DFT results

Formula & Symmetry & System & experimental value & Theory & Remark & Result \\
\hline
In$_{3}$Al$_{2}$NAs$_{4}$ & No. 160 & (010) surface, 8.1 Å thick & - & DFT (PBEsol) & - & conduction band minimum below the vacuum level 4.41 eV \\
MgGeCS & No. 25 & neutral S antisite on the Ge site, 32-atom simulation cell, with respect to the elemental phases & - & r2SCAN meta-GGA & - & E$_{form}$ 1.90 eV \\
Hf$_{3}$Zr$_{2}$ & No. 12 & - & - & DFT (PBE) & - & DOS within ~0.2 eV of E$_{F}$ 0.867 states/eV per atom \\
Sc$_{2}$GaAlO$_{6}$ & No. 146 & Pb substituting for Sc (site 1 of 2), substitution level 1/8 & - & SevenNet-0 (machine-learned potential) & - & substitutional energy 7.33 eV \\
Al$_{2}$BAs$_{3}$ & No. 156 & (11$\bar{2}$0) surface, 5.8 Å thick & - & DFT (PBE) & - & mean nearest-neighbour (NN) spacing 2.226 Å; film thickness measured between the outermost atomic centers 4.647 Å; smallest interatomic separation 1.799 Å \\
B1 zirconium carbide & - & (001) surface, 11.7 Å thick & - & r2SCAN meta-GGA & - & DOS within ~0.2 eV of E$_{F}$ 0.143 states/eV per atom \\
In$_{3}$Ga$_{3}$Sb$_{2}$As$_{4}$ & No. 8 & (010) surface, 6.4 Å thick & - & DFT-LDA & - & E$_{vac}$ − E$_{VBM}$ 4.75 eV \\
ScGa$_{3}$C$_{3}$ & No. 187 & - & - & PET-MAD-S 1.6 (machine-learned potential) & - & mean atomic volume 14.1 Å³ per atom \\
indium disilicate & No. 12 & (110) surface, 5.2 Å thick & - & SevenNet-l3i5 (machine-learned potential) & - & surface formation energy 0.84 J/m2 \\
rhombohedral ordered Cs0.5Na0.5Cl & #166 & (11-20) facet, 4.4 Å thin film & - & HSE06@PBE & - & calculated lowest direct bandgap 5.748 eV \\
inverse trirutile iron tellurate & - & - & - & HSEsol & - & net magnetization 0.22 Bohr magnetons per atom \\
Rb$_{2}$PdC$_{2}$ & No. 164 & (11$\bar{2}$0) surface, 10.7 Å thick & bulk Rb2PdC2 (P-3m1): smallest direct gap = 2.77 eV (powder, diffuse reflectance) & DFT (PBE) & - & calculated lowest direct bandgap 1.312 eV \\
Li$_{2}$AgAlN$_{2}$ & No. 31 & (100) surface, 9.7 Å thick & - & DFT-LDA & doubtful: the cells may differ in a second way, such as a distortion that only some of them made, so their differences needn't come from the stated change & conduction band minimum below the vacuum level 2.01 eV \\
alpha-lead(II) oxide & - & two-dimensional structure, N = 3 layers & - & DFT (PBEsol) & - & conduction band minimum below the vacuum level 2.53 eV \\
ZrBeSi & No. 63 & neutral Be antisite on the Si site, 24-atom supercell, +0.75% in-plane biaxial strain, (10$\bar{1}$0)-oriented in the ordered crystal's frame & - & DFT (PBEsol) & - & average outward breathing displacement of the defect's nearest neighbours -0.069 Å; maximum host-atom displacement Δr$_{max}$ 0.072 Å \\
clinopyroxene MgGeO3 & C2/c & (001) surface, 10.3 Å film & bulk MgGeO3 (Pbca): optical gap = 5.68 eV (polycrystal, 295 K, diffuse reflectance) & HSEsol & - & calculated lowest direct bandgap 3.774 eV \\
LuLaTe6 & Amm2 & - & - & PET-MAD-S 1.6 (machine-learned potential) & doubtful: it includes the strain energy of another functional's geometry & ΔE$_{f}$ -1.07 eV per atom \\
PZT 50/50 & No. 38 & (010) surface, 4.0 Å thick & - & MACE-MPA-0 (machine-learned potential) & - & surface formation energy 0.84 J/m2 \\
ScInO3 & R-3 & (10-11) surface, 13.2 Å film & - & DFT (PBEsol) & - & E$_{vac}$ − E$_{VBM}$ 6.10 eV \\
Al2O3 & R-3 & (11-20) surface, 7.2 Å film & Al2O3 (phase not stated): mean surface energy = 0.905 J/m² (polycrystal) & SevenNet-l3i5+D3(BJ) (machine-learned potential) & - & surface formation energy 2.03 J/m2 \\
Sn4SSe7 & Pm & P substituting for Se (site 4 of 7), 1 in 14 & - & PBE+D3(BJ) & - & substitutional energy 1.64 eV \\
sudburyite (palladium antimonide) & - & (11$\bar{2}$0) surface, 8.1 Å thick & - & optB88-vdW & - & DOS within ~0.2 eV of E$_{F}$ 0.471 states/eV per atom \\
Sc$_{4}$InN$_{5}$ & No. 12 & (100) surface, 13.8 Å thick & - & r2SCAN meta-GGA & - & conduction band minimum below the vacuum level 3.32 eV \\
Hf$_{2}$CH & No. 166 & (11$\bar{2}$0) surface, 9.8 Å thick & - & DFT (PBE) & - & work function 3.38 eV \\
BaCd$_{2}$P$_{2}$ & No. 12 & - & - & DFT (PBEsol) & - & mean atomic volume 24.7 Å³ per atom \\
SnGeS2 & Pmc21 & - & - & HSE06@PBE & - & calculated electronic band gap 1.58 eV \\
PtCuAl$_{3}$ & No. 156 & neutral Cu antisite on the Al site (next to 6 Al, 3 Cu and 2 Pt), 30-site supercell & - & DFT (PBEsol) & - & DOS within ~0.4 eV of E$_{F}$ 0.207 states/eV per atom \\
InGa$_{3}$Al$_{2}$As$_{2}$N$_{4}$ & No. 8 & - & - & SevenNet-0 (machine-learned potential) & - & VRH shear modulus G 28.83 GPa; VRH-averaged elastic modulus E 77.21 GPa; highest Γ-point phonon frequency of the simulation cell 599.7 cm-1; enthalpy of mixing ΔH$_{mix}$ from the Cm end members InGa$_{3}$Al$_{2}$N$_{6}$ and InGa$_{3}$Al$_{2}$As$_{6}$ 284.0 meV atom⁻¹ \\
RuPdZnPb & No. 99 & - & - & MACE-MPA-0 (machine-learned potential) & - & bulk elastic modulus 110 GPa \\
Ga$_{3}$Sn & - & (010)-oriented film, thickness ≈ 8 Å, indices referred to the ordered cell & - & DFT (PBEsol) & doubtful & DOS within ~0.2 eV of E$_{F}$ 0.255 states/eV per atom \\
Ti$_{2}$Nb$_{5}$ & No. 12 & (110) surface, 13.5 Å thick & - & DFT-LDA & - & work function 4.37 eV \\
tetrataenite (NiFe) & - & - & - & DFT (PBE) & - & ΔE$_{f}$ -0.06 eV per atom \\